{"compound": "Hf2ZrVSi4", "space_group": "Pmmm", "system": "at 12 GPa", "method": "r²SCAN", "atomic volume [Å3/atom]": 15}
{"compound": "SrCaF4", "space_group": "R-3m", "method": "PBE", "formation energy [eV atom⁻¹]": -3.9}
{"compound": "HfTi2NbN4", "space_group": "P2/m, No. 10", "system": "pressure: 4 GPa", "method": "PBEsol", "atomic volume [Å3/atom]": 10}
{"compound": "18R-ZnS", "system": "(0001)-plane biaxial strain: +1%", "method": "PET-MAD-S 1.6 (machine-learned potential)", "strain energy [meV atom⁻¹]": 1.797, "average in-plane normal stress (+ tensile, − compressive) [GPa]": 1.470}
{"compound": "fcc In", "measured": "In (I4/mmm): volume 26.14 Å³/atom (diffraction)", "method": "PBEsol", "atomic volume [Å3/atom]": 26}
{"compound": "karrooite (MgTi2O5)", "measured": "formation enthalpy -2509 kJ/mol (298 K, NIST-JANAF thermochemical tables)", "method": "BLYP", "formation energy [eV atom⁻¹]": -3.3}
{"compound": "Ti2V2Si3Pd", "space_group": "Pmmm, No. 47", "system": "lattice fixed to that of Ti2V2Si3Ge", "method": "r2SCAN+rVV10", "density of states within about 0.2 eV of the Fermi energy [states/eV per atom]": 0.630}
{"compound": "Pt2GeSi", "space_group": "Pmn2_1, No. 31", "system": "+2% (010) biaxial strain, out-of-plane dimension fixed", "method": "PBEsol", "density of states at the Fermi level [states/eV per atom]": 0.247, "strain energy [meV atom⁻¹]": 14.65, "average in-plane normal stress (+ tensile, − compressive) [GPa]": 7.027}
{"compound": "Ag3Se2", "space_group": "P-421m", "system": "on the lattice of Cu3Se2", "method": "PBE+SOC", "computed VBM–CBM gap [eV]": 0.0}
{"compound": "TaInS2", "space_group": "P-6m2, No. 187", "method": "PW91", "formation energy [eV atom⁻¹]": -0.9}
{"compound": "marcasite-type RuSb2", "space_group": "Pnnm, No. 58", "method": "r²SCAN", "remark": "without LO-TO splitting", "highest optical phonon frequency at Γ [cm^-1]": 244}
{"compound": "CrMnO3F2", "space_group": "Cmcm", "method": "r²SCAN", "computed Eg sampled on the k-grid (possibly larger than the full-zone gap, set to 0 when less than 0.1 eV) [eV]": 0.00}
{"compound": "vacancy-ordered double perovskite Rb2HfCl6", "method": "PBEsol", "Voigt–Reuss–Hill shear modulus [GPa]": 8.19, "Young's modulus (Voigt–Reuss–Hill average) [GPa]": 20.76, "elastic constant C11 [GPa]": 23.41, "elastic constant C12 [GPa]": 10.65, "elastic constant C44 [GPa]": 9.67}
{"compound": "AuBiSe2", "space_group": "P3m1, No. 156", "method": "vdW-DF-C09", "remark": "doubtful: it includes the strain energy of another functional's geometry", "formation energy [eV atom⁻¹]": 0.1}
{"compound": "AlBNAs", "space_group": "P-6m2, No. 187", "method": "PBE+D3(BJ)", "atomic volume [Å3/atom]": 15}
{"compound": "AlTlNP", "space_group": "P3m1, No. 156", "method": "LDA", "density of states within about 0.2 eV of the Fermi energy [states/eV per atom]": 0.478, "mean Fermi velocity ⟨vF⟩ [10⁵ m/s]": 5.092}